Task: estimate the BLYP result for Hf₂SnC MAX phase.
Answer: average volume per atom 18.3 Å^3/atom

Measurements on PtS2 (P-3m1) find a volume of 18.26 Å³/atom (diffraction).
Q: What does HSEsol give for 1T-PtS2 (P-3m1)?
A: The average volume per atom is 19.8 Å^3/atom.

Measurements on Zn2Te3O8 (C2/c) find a volume of 14.82 Å³/atom (diffraction).
Task: estimate the PBE result for Zn2Te3O8 (C2/c).
Answer: average volume per atom 15.7 Å^3/atom

When Sc2O3 (Ia-3) is measured, the volume is 11.92 Å³/atom (diffraction).
Q: What does r2SCAN give for bixbyite Sc₂O₃?
A: The average volume per atom is 11.9 Å^3/atom.

When LiCl (Fm-3m) is measured, the volume is 17.00 Å³/atom (diffraction).
Task: estimate the vdW-DF3-opt2 result for rocksalt LiCl.
Answer: average volume per atom 16.4 Å^3/atom

Q: What does LDA give for β-LiAl (Fd3̄m, cubic)?
A: The average volume per atom is 15.2 Å^3/atom.

Task: estimate the RPBE result for ErCl₃ (C2/m, monoclinic).
Answer: average volume per atom 39.0 Å^3/atom

Measurements on KBiSe2 (R-3m) find a volume of 30.22 Å³/atom (298 K, diffraction).
Task: estimate the r2SCAN0 result for α-NaFeO2-type KBiSe₂.
Answer: average volume per atom 30.2 Å^3/atom